DFT results

compound, symmetry, system, measured, method, result
monoclinic CsCuH4SO5, Cm, -, -, GGA-PBE, density 3.180 g/cm³; mean distance to the nearest neighbour 1.450 Å; lattice constant a 12.42 Å; lattice constant b 5.869 Å; lattice constant c 4.737 Å; β of the conventional cell 109.0 °
trigonal Mg2Hg4S5Se, P3m1, -, -, GGA-PBE, density 5.736 g/cm³; mean distance to the nearest neighbour 2.545 Å; lattice constant a 4.216 Å; lattice constant c 20.50 Å; mean distance from the Hg site to its 4 nearest neighbours 2.600 Å
cubic perovskite SrTaO3, -, -, "SrTaO3 (Pm-3m): a = 4.05 Å (film, 74 nm, FFT of cross-sectional TEM image)", GGA-PBEsol, density 8.075 g/cm³; mean distance to the nearest neighbour 2.178 Å; lattice constant a 4.023 Å; mean distance from the Sr site to its 12 nearest neighbours 2.845 Å
tetragonal BaSnO2, P4mm, -, -, rev-vdW-DF2, density 6.471 g/cm³; mean distance to the nearest neighbour 2.354 Å; lattice constant a 4.317 Å; lattice constant c 3.966 Å; mean distance from the Ba site to its 4 nearest neighbours 2.690 Å
trigonal WTiSe4, P-3m1, -, -, PBE+D3(BJ), density 7.422 g/cm³; mean distance to the nearest neighbour 2.543 Å; lattice constant a 3.354 Å; lattice constant c 25.15 Å; mean distance from the Ti site to its 6 nearest neighbours 2.538 Å
Li2CS3, C2/m, -, -, GGA-PBE, density 1.723 g/cm³; mean distance to the nearest neighbour 1.994 Å; lattice constant a 11.46 Å; lattice constant b 6.128 Å; lattice constant c 6.994 Å; β of the conventional cell 106.8 °
zinc-blende FeN, -, +0.5% biaxial strain in the (001) plane, -, GGA-PBE, density 6.097 g/cm³; mean distance to the nearest neighbour 1.835 Å; shortest distance from Fe to its first shell of neighbours 1.835 Å; longest distance from Fe to its first shell of neighbours 1.835 Å; strain normal to the (001) plane -0.705 %
orthorhombic BaSrO2, Imma, P-1 order, -, DFT-LDA, density 5.753 g/cm³; mean distance to the nearest neighbour 2.614 Å; lattice constant a 7.478 Å; lattice constant b 10.59 Å; lattice constant c 7.494 Å
tetragonal InLiO, P4/mmm, -, -, DFT-LDA, density 6.016 g/cm³; mean distance to the nearest neighbour 2.119 Å; lattice constant a 2.932 Å; lattice constant c 4.423 Å; mean distance from the Li site to its 2 nearest neighbours 2.073 Å
rhombohedral ScGaN2, R-3m, -, -, DFT-LDA, density 5.897 g/cm³; mean distance to the nearest neighbour 2.145 Å; lattice constant a 3.084 Å; lattice constant c 14.64 Å; mean distance from the Ga site to its 6 nearest neighbours 2.131 Å
trigonal WMoSi2C4, P3m1, P3m1 order with 10% unlike pairs, -, GGA-PBEsol, density 6.973 g/cm³; mean distance to the nearest neighbour 1.932 Å; lattice constant a 3.092 Å; lattice constant c 22.09 Å
cubic HfNi4Sn, F-43m, -, -, GGA-PBEsol, density 11.15 g/cm³; mean distance to the nearest neighbour 2.544 Å; lattice constant a 6.817 Å; mean distance from the Hf site to its 16 nearest neighbours 2.857 Å
trigonal Hg2AsI, P3m1, -, -, GGA-PBE, density 6.846 g/cm³; mean distance to the nearest neighbour 2.730 Å; lattice constant a 4.598 Å; lattice constant c 7.989 Å; mean distance from the I site to its 4 nearest neighbours 3.248 Å
Cu2ZnSnS3Se, C2, -, -, r²SCAN, density 4.901 g/cm³; mean distance to the nearest neighbour 2.333 Å; lattice constant a 7.741 Å; lattice constant b 10.96 Å; lattice constant c 7.767 Å; β of the conventional cell 90.05 °
antifluorite Mg2Pb, -, -1.5% biaxial strain in the (001) plane, "unstrained Mg2Pb (antifluorite, Fm-3m): density 5.1 g/cm³", GGA-PBE, density 5.234 g/cm³; mean distance to the nearest neighbour 2.977 Å; shortest distance from Pb to its first shell of neighbours 2.977 Å; longest distance from Pb to its first shell of neighbours 2.977 Å; strain normal to the (001) plane 1.221 %
hexagonal SnSiC2, P6_3mc, P3m1 order with 50% unlike pairs, -, GGA-PBEsol, density 5.437 g/cm³; mean distance to the nearest neighbour 1.955 Å
monoclinic Au3In2Bi, C2/m, -, -, GGA-PBEsol, density 13.12 g/cm³; mean distance to the nearest neighbour 2.896 Å; lattice constant a 8.726 Å; lattice constant b 5.284 Å; lattice constant c 5.869 Å; β of the conventional cell 105.6 °
Ga3AlAs4, P3m1, -, -, GGA-PBEsol, density 4.888 g/cm³; mean distance to the nearest neighbour 2.451 Å; lattice constant a 3.996 Å; lattice constant c 26.33 Å; mean distance from the As site to its 4 nearest neighbours 2.454 Å
tetragonal ZnPbO2, P4mm, -, -, rev-vdW-DF2, density 7.724 g/cm³; mean distance to the nearest neighbour 2.118 Å; lattice constant a 4.009 Å; lattice constant c 4.074 Å; mean distance from the Pb site to its 4 nearest neighbours 2.374 Å
trigonal Mg2SnO4, P-3m1, -, Mg2SnO4 (Fd-3m): density 4.74 g/cm³, GGA-PBEsol, density 4.551 g/cm³; mean distance to the nearest neighbour 1.981 Å; lattice constant a 6.087 Å; lattice constant c 5.260 Å; mean distance from the Sn site to its 4 nearest neighbours 1.965 Å
cubic CaHfMoO6, F-43m, -, -, GGA-PBE, density 5.441 g/cm³; mean distance to the nearest neighbour 2.029 Å; lattice constant a 7.943 Å; mean distance from the Ca site to its 12 nearest neighbours 2.809 Å
trigonal Cu2InAlS4, P-3m1, -, -, GGA-PBE, density 3.910 g/cm³; mean distance to the nearest neighbour 2.241 Å; lattice constant a 3.737 Å; lattice constant c 13.95 Å; mean distance from the S site to its first shell of neighbours 2.348 Å
rhombohedral HgZnSe2, R-3m, -, -, GGA-PBE, density 8.033 g/cm³; mean distance to the nearest neighbour 2.749 Å; lattice constant a 3.942 Å; lattice constant c 19.53 Å; mean distance from the Hg site to its 6 nearest neighbours 2.909 Å
cubic Fe3O4, F-43m, -, a = 8.394 Å (diffraction); Fe3O4 (Fd-3m): density 5.2 g/cm³ (293 K), GGA-PBEsol, density 5.339 g/cm³; mean distance to the nearest neighbour 1.924 Å; lattice constant a 8.321 Å; mean distance from the Fe site to its first shell of neighbours 1.997 Å